Task: estimate the WC result for rhombohedral In2S3 [R-3c].
Answer: mean atomic volume 22.5 Å³/atom
As measured, it has a volume of 21.83 Å³/atom (diffraction).

Task: estimate the DFT-HSE06 result for L12 Ag3In.
Answer: mean atomic volume 18.7 Å³/atom
In the lab, it shows a volume of 17.79 Å³/atom (diffraction).

Q: What does DFT-HSE06 give for rhombohedral Pb6HgSe3Te4 [R3m]?
A: The mean atomic volume is 41.7 Å³/atom.

Q: What does SevenNet-0 (machine-learned potential) give for rhombohedral In3BP3As [R3m]?
A: The mean atomic volume is 23.2 Å³/atom.

Q: What does PET-MAD-S 1.6 (machine-learned potential) give for rhombohedral Pb5SSe2Te2 [R3m]?
A: The mean atomic volume is 31.1 Å³/atom.

Q: What does BEEF-vdW give for tetragonal ordered SnS0.5Se0.5 [I41/amd]?
A: The mean atomic volume is 27.3 Å³/atom.

Q: What does HSEsol give for tetragonal YPt3P [P4mm] (-1% isotropic strain within the (001) plane)?
A: The mean atomic volume is 16.6 Å³/atom.

Task: estimate the DFT-r2SCAN result for orthorhombic Cu2SiS2Te [Imm2].
Answer: mean atomic volume 20.1 Å³/atom

Q: What does DFT-r2SCAN give for rhombohedral ordered ZnS0.75Te0.25 [R3m]?
A: The mean atomic volume is 21.7 Å³/atom.

Q: What does DFT (LDA) give for rhombohedral Cu4Ni2Sn3Sb3 [R32] (+3% isotropic strain within the (11-20) plane)?
A: The mean atomic volume is 18.1 Å³/atom.

Task: estimate the DFT-PBEsol result for orthorhombic Hf2P2TeSe [Imm2].
Answer: mean atomic volume 19.4 Å³/atom

Task: estimate the DFT-PBEsol result for MoCr7 [I4/mmm].
Answer: mean atomic volume 11.7 Å³/atom

Q: What does WC give for tetragonal MgRh2NiC [P4/mmm] (-0.8% isotropic strain within the (110) plane)?
A: The mean atomic volume is 12.2 Å³/atom.

Task: estimate the DFT-r2SCAN result for tetragonal ordered W0.4Mo0.6 [I4/mmm].
Answer: mean atomic volume 15.7 Å³/atom

Task: estimate the DFT-r2SCAN result for Co3Pt6CuNi2 [C2/m].
Answer: mean atomic volume 13.4 Å³/atom

Task: estimate the DFT-r2SCAN result for W3Si4 [I4/mmm].
Answer: mean atomic volume 13.7 Å³/atom

Task: estimate the Hartree-Fock result for TlSe-type InGaSe2 [I4/mcm].
Answer: mean atomic volume 31.4 Å³/atom

Q: What does revTPSS give for Ca2Ir2AlSi [P4mm]?
A: The mean atomic volume is 20.5 Å³/atom.

Q: What does DFT-r2SCAN give for monoclinic Au2HgSiS2Se2 [C2]?
A: The mean atomic volume is 25.9 Å³/atom.

Q: What does DFT-HSE06 give for orthorhombic Y4HfZrP6 [Cmmm]?
A: The mean atomic volume is 20.8 Å³/atom.

Q: What does r²SCAN+D3(BJ) give for monoclinic VW2S4 [C2/m]?
A: The mean atomic volume is 16.2 Å³/atom.

Task: estimate the DFT-PBEsol result for Mg3ZnO4 [Pm-3m].
Answer: mean atomic volume 9.4 Å³/atom

Q: What does rev-vdW-DF2 give for cubic LuCu4In [F-43m]?
A: The mean atomic volume is 15.1 Å³/atom.

Q: What does r²SCAN+D4 give for trigonal Ga3AlPAs3 [P3m1] (-2% isotropic strain within the (0001) plane)?
A: The mean atomic volume is 21.2 Å³/atom.